monoclinic CoAg₃TiAl₃ [#3] / GGA-PBEsol / calculated band gap: 0.00 eV
monoclinic NbMoAl₆ [#12], (010) surface, 5.8 Å thick film / HSE / calculated band gap: 0.00 eV
OsAl2 [I4/mmm] / HSE / calculated band gap: 1.03 eV
Mn [P63/mmc], (0001) surface, 5.9 Å film / vdW-DF3-opt1 / calculated band gap: 0.00 eV [experimental value: bulk Mn (P4132): band gap = 0 eV (a metal, no gap)]
orthorhombic Nb₃W₃Mo₂ [#71], (010) surface, 9.0 Å thick film / HSE / calculated band gap: 0.00 eV
Mg5S4Te [I4/m] / HSE / calculated band gap: 2.98 eV
triclinic Lu₄Hf₃O₁₂ [#2] / r2SCAN+D3(BJ)-ATM / calculated band gap: 5.05 eV
tetragonal Y₄SiSe₃ [#139], (100) surface, 8.6 Å thick film / SG4 / calculated band gap: 0.00 eV
Y₂Ni₂Sn, film, in (100) orientation,, ~7 Å thick, indexed on the ordered crystal's axes / r²SCAN / calculated band gap: 0.00 eV
tetragonal HfZr₂CN₂ [#139] / MS-B86bl / calculated band gap: 0.00 eV
tetragonal SrPtGa₃ [#107], (100) surface, 13.1 Å thick film / HSE / calculated band gap: 0.00 eV
trigonal CoNi₄Cu₃ [#156], (112̄0) surface, 6.2 Å thick film / r²SCAN / calculated band gap: 0.00 eV
orthorhombic Cu₂Zn₃ [#43] / HSEsol / calculated band gap: 0.00 eV
orthorhombic ScZr₅Rh₆ [#65] / HSE / calculated band gap: 0.00 eV
RhAsTe [Pca21] / GW (G0W0 from r2SCAN) / calculated band gap: 1.06 eV
hexagonal BaTlSb [#186], (101̄0) surface, 12.6 Å thick film / r²SCAN / calculated band gap: 0.51 eV
LaTaN2O [P21/m], (010) surface, 7.8 Å film / GGA-PBEsol / calculated band gap: 2.37 eV [experimental value: bulk LaTaN2O (perovskite): optical gap = 2.0 eV (powder, 298 K, diffuse reflectance onset)]
orthorhombic ordered PtGe₀.₅Si₀.₅ [#26], (100) surface, 9.1 Å thick film / HISS / calculated band gap: 0.00 eV
tetragonal ScAsS [#129], (100) surface, 5.5 Å thick film / HSE / calculated band gap: 0.00 eV
tetragonal VCr₂ [#139], (001) surface, 8.6 Å thick film / GGA-PBEsol / calculated band gap: 0.00 eV
monoclinic RbAgHgSe₂ [#12], (010) surface, 4.4 Å thick film / HSEsol / calculated band gap: 2.89 eV
ZrTiO4 [I41md], (110) surface, 7.1 Å film / HSEsol / calculated band gap: 4.27 eV [experimental value: bulk ZrTiO4 (alloy, Pbcn): band gap = 3.65 eV (diffuse reflectance at room temperature)]
Pb2SnSTe2 [P-3m1] / SG4 / calculated band gap: 0.20 eV
Sr2ScTiO6 [Fm-3m] / GGA-PBEsol / calculated band gap: 0.00 eV